[DFT-HSE06] trigonal CdZn2S2Te (P3m1, #156), neutral V_Cd, supercell size: 24 atoms: calculated largest E_g near the Fermi energy = 1.693 eV, calculated electronic gap between occupied and empty levels = 0.000 eV
[MS-B86bl] monoclinic Zr3FeCu (C2/m, #12), (110)-oriented surface, 9.1 Å thick: N(E) within ~0.2 eV of E_F = 1.009 states/eV per atom
[DFT-HSE06] tetragonal AgZnVO4 (I-4, #82): calculated bandgap energy = 4.0 eV
[DFT-r2SCAN] tetragonal Zr2TaFe (P4mm, #99), (110)-oriented surface, 4.4 Å thick: total magnetic moment per atom = 0.1 μB per atom
[DFT-PBEsol] ScO2 (C2/m), P substituting for O (next to 4 Sc), 1 in 16: energy of substitution = 4.9 eV
[DFT (LDA)] monoclinic Hf3SnSe8 (P2/m, #10): calculated electronic gap between occupied and empty levels = 0.000 eV
[DFT-HSE06] tetragonal InAsS4 (I-4, #82), Ru_As, 1 out of 5: calculated largest E_g near the Fermi energy = 1.519 eV, calculated electronic gap between occupied and empty levels = 1.519 eV, total magnetic moment per cell = 1 Bohr magnetons, max. atomic spin moment m_s = 0.526 Bohr magnetons
[HSEsol+SOC] orthorhombic Ga2STe2 (Imm2, #44), (100)-oriented surface, 12.3 Å thick: electron affinity (EA) = 3.7 eV
[DFT-HSE06] orthorhombic InGa2P3 (Pmn21, #31), C_P (next to 1 Ga and 3 In), 1 out of 12: calculated largest E_g near the Fermi energy = 1.767 eV, calculated electronic gap between occupied and empty levels = 0.000 eV
[r2SCAN+rVV10] monoclinic Ge4Bi3InTe10 (Pm, #6), neutral V_Bi (site 3 of 3), 36-atom supercell, elemental reference states: E_form = 0.8 eV
[DFT-PBEsol] Nb3W (R-3m), neutral W-on-Nb antisite, 32-atom cell, Nb-rich: E_form = 0.0 eV
[vdW-DF3-opt1] Pd3Ge4 (R-3m), (11-20) surface, 9.8 Å film: N(E) within ~0.2 eV of E_F = 0.373 states/eV per atom
[RS-DDH] monoclinic double perovskite Sr2CaMoO6, Mg_Ca, 1 out of 4: calculated largest E_g near the Fermi energy = 4.310 eV, calculated electronic gap between occupied and empty levels = 4.310 eV; vs experiment: undoped Sr2CaMoO6 (P21/c): band gap = 2.7 eV (powder, diffuse reflectance)
[Stillinger-Weber (force field)] orthorhombic ordered Zn0.75Cd0.25S0.25Se0.5Te0.25 (Ima2, #46): speed of sound (shear waves, polycrystal) = 2.497 km s⁻¹, Debye temperature (elastic) = 285.3 K
[DFT-r2SCAN] HfVS2Se2, Te_Se (next to 2 Hf and 1 V) in a sheet, 1 out of 12: N(E) within ~0.4 eV of E_F = 0.366 states/eV per atom, near-E_F spin polarization = 69.95 %, total magnetic moment per cell = 6.62 Bohr magnetons, max. atomic spin moment m_s = 1.396 Bohr magnetons
[AM05] TaWMo4Al2 (R-3m), neutral Al-on-Mo antisite (8-fold site), 32-atom cell: N(E) within ~0.4 eV of E_F = 0.884 states/eV per atom
[MACE-MPA-0 (machine-learned potential)] rhombohedral InSnBr3 (R3c, #161), Mn_In, 1 out of 6: energy of substitution = 0.7 eV
[DFT-HSE06] anti-ThCr2Si2-type Gd2BiO2, (100)-oriented surface, 3.9 Å thick (remark: doubtful): WF = 4.3 eV
[HISS] tetragonal PdCrO4 (I41md, #109), (100)-oriented surface, 9.5 Å thick: max. atomic spin moment m_s = 1.847 Bohr magnetons
[SCAN] tetragonal Zn2TiO4, Fe_Zn (4-fold site), 1 out of 8: total magnetic moment per cell = 4 Bohr magnetons, max. atomic spin moment m_s = 3.595 Bohr magnetons
[PET-MAD-S 1.6+D3(BJ) (machine-learned potential)] monoclinic GaIn4BP6 (Cm, #8): speed of sound (shear waves, polycrystal) = 2.809 km s⁻¹, Debye temperature (elastic) = 334.3 K
[DFT-HSE06] hexagonal La6CoZn2 (P-62m, #189): N(E) within ~0.4 eV of E_F = 0.977 states/eV per atom
[DFT-r2SCAN] trigonal Hf5ZrC3N3 (P3m1, #156), neutral V_Hf (site 1 of 5), supercell size: 36 atoms: N(E) within ~0.4 eV of E_F = 0.188 states/eV per atom
[DFT-PBEsol] LaY14Zr (P4/mmm), neutral Zr interstitial, 32-atom cell: N(E) within ~0.4 eV of E_F = 1.392 states/eV per atom
[DFT-PBEsol] trigonal In3Ga3AsSb5 (P3m1, #156), neutral V_In (site 1 of 3), supercell size: 36 atoms (remark: doubtful: the moment doesn't fit the electron count, so bands are partly filled on this k-mesh): total magnetic moment per cell = 0.555 Bohr magnetons, max. atomic spin moment m_s = 0.064 Bohr magnetons
[MN12-SX] Cs2ThCl6 (Fm-3m), Rb substituting for Cs, 1 in 8: calculated largest E_g near the Fermi energy = 6.207 eV, calculated electronic gap between occupied and empty levels = 6.207 eV
[DFT-PBEsol] trigonal ordered Cd0.5Hg0.5Te (P3m1, #156), S_Te (site 4 of 6), 1 out of 24: calculated electronic gap between occupied and empty levels = 0.000 eV
[PET-OMat-S (machine-learned potential)] MnGaSi (I4/mmm) (remark: without LO-TO splitting): top zone-centre optical mode = 432 cm-1
[DFT-r2SCAN] triclinic ordered Sn0.5Ge0.5 (P-1, #2), In_Sn (site 2 of 3), 1 out of 12: energy of substitution = 0.2 eV
[DFT (LDA)] monoclinic SO3 (P21/c, #14), Nb_S, 1 out of 8: total magnetic moment per cell = 1 Bohr magnetons, max. atomic spin moment m_s = 0.565 Bohr magnetons
[DFT (LDA)] alpha-Ti (P63/mmc), Sr substituting for Ti, 2.08% Sr: N(E) within ~0.4 eV of E_F = 1.357 states/eV per atom
[DFT-HSE06] double perovskite Ca2AlTaO6, F_O (site 1 of 3), 1 out of 24: energy of substitution = 1.4 eV